DFT results

When KCdF3 (Pnma) is measured, the volume is 16.13 Å³/atom (diffraction). r2SCAN meta-GGA predicts that cubic perovskite potassium cadmium fluoride has a volume of 16.9 Å³ per atom.
r2SCAN+rVV10 predicts that KAs(N3) (P-42m) has a volume of 20.8 Å³ per atom.